Computed values

monoclinic CdGePSb (C2, No. 5) by MACE-MPA-0+D3(BJ) (machine-learned potential) → volume 26.3 Å³ per atom
tetragonal Sr<sub>4</sub>Zn (I4/mmm, No. 139), +1.2% biaxial strain in the (100) plane by BEEF-vdW → volume 46.2 Å³ per atom
C2N2 (Pbca) by PET-OMat-S+D3(BJ) (machine-learned potential) → volume 17.9 Å³ per atom
211 MAX phase Ta<sub>2</sub>AlC by r2SCAN+SOC → volume 14.2 Å³ per atom
Y2NiPtGa4Al8 (I4/mmm) by r²SCAN → volume 17.6 Å³ per atom
rhombohedral ScAl<sub>3</sub>N<sub>4</sub> (R3m, No. 160) by HSE06 → volume 11.4 Å³ per atom
U2BiN2 (I4/mmm), +1.6% biaxial strain in the (001) plane by r²SCAN → volume 19.7 Å³ per atom [experiment: unstrained U2BiN2 (I4/mmm): volume 19.37 Å³/atom (diffraction)]
tetragonal Au<sub>2</sub>HgSiSe<sub>4</sub> (I-42m, No. 121) by r²SCAN → volume 25.5 Å³ per atom
NaZnP (P-6m2) by r2SCAN0+SOC → volume 20.7 Å³ per atom
cubic TiPt<sub>4</sub>Cu (F-43m, No. 216) by LDA → volume 15.6 Å³ per atom
trigonal MgHgCdS<sub>3</sub> (P3m1, No. 156) by r²SCAN → volume 24.7 Å³ per atom
rhombohedral SrGeF<sub>6</sub> (R-3, No. 148) by SevenNet-0 (machine-learned potential) → volume 17.3 Å³ per atom
rhombohedral Sb<sub>4</sub>Te<sub>2</sub>S (R-3m, No. 166) by vdW-DF-cx → volume 29.3 Å³ per atom
monoclinic HfZrMo<sub>4</sub>O<sub>16</sub> (C2, No. 5), +0.5% biaxial strain in the (001) plane by r²SCAN → volume 13.0 Å³ per atom
tetragonal CO<sub>2</sub> (P4<sub>2</sub>/mnm, No. 136) by r2SCAN+D3(BJ)-ATM → volume 14.1 Å³ per atom [experiment: CO2 (Pa-3): volume 14.82 Å³/atom (150 K, diffraction)]
PbCdSn4S6 (P2/m), at 8 GPa by r²SCAN → volume 21.8 Å³ per atom
trigonal Au<sub>3</sub>Ag<sub>4</sub>Cu<sub>2</sub>In<sub>3</sub> (P3m1, No. 156) by HSE06 → volume 18.2 Å³ per atom
GeBi2Te4 (R-3m), -2.4% uniaxial strain along [11-20] by r2SCAN+rVV10 → volume 32.2 Å³ per atom [experiment: unstrained GeBi2Te4 (R-3m): volume 29.61 Å³/atom (diffraction)]
trigonal Hf<sub>2</sub>Nb<sub>3</sub>N<sub>4</sub> (P-3m1, No. 164) by PET-OMat-S (machine-learned potential) → volume 12.3 Å³ per atom
monoclinic Y<sub>4</sub>Pb<sub>5</sub>Ge (C2/m, No. 12) by PBEsol → volume 27.3 Å³ per atom
cubic MgCuNiIn (F-43m, No. 216) by LDA → volume 14.1 Å³ per atom
tetragonal In<sub>2</sub>Ga<sub>2</sub>AsSb<sub>3</sub> (P4mm, No. 99) by PBEsol → volume 24.5 Å³ per atom
tetragonal InAl<sub>4</sub>Sb<sub>2</sub>As<sub>3</sub> (I-4m2, No. 119) by LDA → volume 25.7 Å³ per atom
tetragonal MgTaRh<sub>2</sub> (P4/mmm, No. 123) by HISS+SOC → volume 15.8 Å³ per atom